Calculated properties

Q: What does hybrid DFT (HSE06) give for 2H-CuGaO2?
A: The calculated energy gap is 2.43 eV.
As measured, CuGaO2 (phase not stated) has an optical gap of 3.6 eV (direct absorption edge, at F and L points).

Task: estimate the DFT (PBEsol) result for ordered AlP0.5As0.5 in R3m ((0001) biaxial strain, ε = -0.5%) (remark: without LO-TO splitting).
Answer: ω_max(Γ) 418 cm^-1

Q: What does MACE-MPA-0 (machine-learned potential) give for Cr2VAs2I2 in C2/m?
A: The formation energy per atom is -0.06 eV/atom.

Q: What does PBE+U give for Eu2Pd3AuSi4 in P-4m2?
A: The lattice constant a is 4.302 angstrom and the length of lattice vector c is 10.10 angstrom.

Q: What does DFT (PBEsol) give for CoSb2 in Pa-3?
A: The formation energy per atom is -0.08 eV/atom.
Measurements on CoSb2 (P21/c) find a formation enthalpy of -54 kJ/mol (298 K).

Q: What does BLYP give for NaAgBr2 in P4/mmm?
A: The bulk modulus B is 26 GPa.

Task: estimate the PET-OMat-S (machine-learned potential) result for ScAlSi in P-6m2.
Answer: maximum zone-centre vibrational frequency of the computational cell 454.6 cm^-1

Task: estimate the PBE0+D4 result for Cd4Zn2S5Te in P3m1 (P = 1 GPa).
Answer: calculated energy gap 1.80 eV

Q: What does DFT (PBE) give for Nd2OsFe6Ge4 in R-3m?
A: The formation energy per atom is 0.04 eV/atom.

Q: What does PBE0@PBE give for InTaO4 in Cmmm ((100) biaxial strain, ε = +1%)?
A: The calculated lowest direct band-gap energy E_dir is 5.003 eV.

Task: estimate the HSE06@PBE result for CuPt-ordered In0.5Al0.5P (uniaxially strained by +1.5% along [11-20]).
Answer: calculated lowest direct band-gap energy E_dir 2.076 eV
In experiments on In0.5Al0.5P (zincblende random alloy, F-43m), the smallest direct gap is 2.6 eV (film, low-temperature optical absorption).

Q: What does DFT (PBEsol) give for kesterite-type Cu2ZnSnSe4 ((001) biaxial strain, ε = -0.75%)?
A: The mean atomic volume is 22.5 Å³ per atom.
Experiment gives unstrained Cu2ZnSnSe4 (I-42m) a volume of 22.93 Å³/atom (diffraction).

Q: What does optB88-vdW give for Pt2NBr in P-4m2?
A: The lowest optical phonon frequency at Γ (imaginary shown as negative) is 90.81 cm^-1.

Task: estimate the LAK result for Ta2S5 in C2/m (remark: doubtful: it includes the strain energy of another functional's geometry).
Answer: formation energy per atom -0.90 eV/atom

Task: estimate the DFT-LDA result for stannite Ag2ZnSnS4.
Answer: relative energy vs. the Pmn21 polymorph 6.94 meV atom⁻¹

Q: What does DFT (PBE) give for La2NiSnO6 in Fm-3m (P = 10 GPa)?
A: The total magnetic moment per atom is 0.20 μ_B/atom.

Task: estimate the DFT (PBE) result for ordered Zn0.75Cd0.25F2 in Pm-3m.
Answer: lowest optical phonon frequency at Γ (imaginary shown as negative) -188.4 cm^-1, average high-frequency dielectric constant 2.842, long-wavelength refractive index n∞ averaged over polarisation directions 1.686 and optical birefringence (extraordinary minus ordinary) 0.000

Task: estimate the DFT (PBE) result for ordered Hf0.75Zr0.25O2 in P-1.
Answer: CBM effective mass 0.92 m_e

Q: What does DFT (PBEsol) give for MgCl2 in P42/mnm?
A: The hole effective mass (harmonic mean over directions) is 1.528 m_e.

Task: estimate the PET-OMat-S (machine-learned potential) result for rutile TiO2 in P42/mnm ((100) biaxial strain, ε∥ = +1.5%, ε⊥ = 0).
Answer: strain-induced change in total energy 7.602 meV atom⁻¹ and mean in-plane stress (negative in compression) 7.315 GPa

Q: What does SevenNet-0+D3(BJ) (machine-learned potential) give for ZnGa2S2Se2 in Cmm2?
A: The Voigt–Reuss–Hill shear modulus is 22.99 GPa, the Young's modulus (Voigt–Reuss–Hill average) is 59.45 GPa, the VRH Poisson's ratio is 0.293, the isotropic aggregate VP is 4.141 km/s, the polycrystalline shear wave velocity is 2.240 km/s and the θD from the mean sound velocity is 265.2 K.

Q: What does DFT (PBEsol) give for InBi in F-43m ((110) biaxial strain, ε = +2%)?
A: The volumetric mass density is 6.996 g/cc, the ⟨dNN⟩ is 2.916 angstrom, the shortest Bi–neighbor distance in the first coordination shell is 2.916 angstrom, the first-shell Bi bond distance (max.) is 2.932 angstrom and the lattice strain Δd/d0 of the (110) planes is -1.839 %.

Task: estimate the PET-OMat-S (machine-learned potential) result for Ge9SnSi2 in Cm (+4.5% uniaxial strain along [010]).
Answer: strain-induced change in total energy 14.45 meV atom⁻¹ and uniaxial normal stress (compression negative) 4.217 GPa

Q: What does DFT (PBE) give for GeSiCSn in P3m1 ((0001) biaxial strain, ε = +1.6%)?
A: The lattice constant a is 3.827 angstrom, the length of lattice vector c is 12.34 angstrom, the volumetric mass density is 4.909 g/cc, the ⟨dNN⟩ is 2.209 angstrom, the shortest C–neighbor distance in the first coordination shell is 1.900 angstrom and the first-shell C bond distance (max.) is 2.311 angstrom.

Q: What does DFT (PBE) give for Ba2ScNbS6 in Fm-3m?
A: The mean atomic volume is 24.5 Å³ per atom.

Q: What does vdW-DF-C09 give for Mg2GeO2Se2 in Cm (uniaxially strained by -1.5% along [010])?
A: The calculated energy gap is 0.50 eV.

Task: estimate the PET-OMat-S (machine-learned potential) result for MnFeNi4Pt2 in P-4m2.
Answer: mean atomic volume 12.5 Å³ per atom

Task: estimate the DFT-LDA result for SnSSe in C2/m (+2% uniaxial strain along [010]).
Answer: mean atomic volume 23.5 Å³ per atom

Task: estimate the SevenNet-l3i5 (machine-learned potential) result for PdNiGe2 in Pmc21.
Answer: mean atomic volume 15.1 Å³ per atom

Q: What does DFT (PBEsol) give for ordered Sc0.5Al0.5N in P2/m?
A: The formation energy per atom is -1.64 eV/atom.

Q: What does PET-OMat-S (machine-learned potential) give for C14 MgZn2?
A: The mean atomic volume is 16.7 Å³ per atom.
Measurements on it find a volume of 16.23 Å³/atom (diffraction).

Q: What does DFT (PBEsol) give for C14 ScRu2 ((10-10) biaxial strain, ε = +0.75%)?
A: The density of states N(E) averaged over approximately EF ± 0.4 eV is 1.017 states/eV per atom, the strain-induced change in total energy is 1.150 meV atom⁻¹ and the mean in-plane stress (negative in compression) is 1.779 GPa.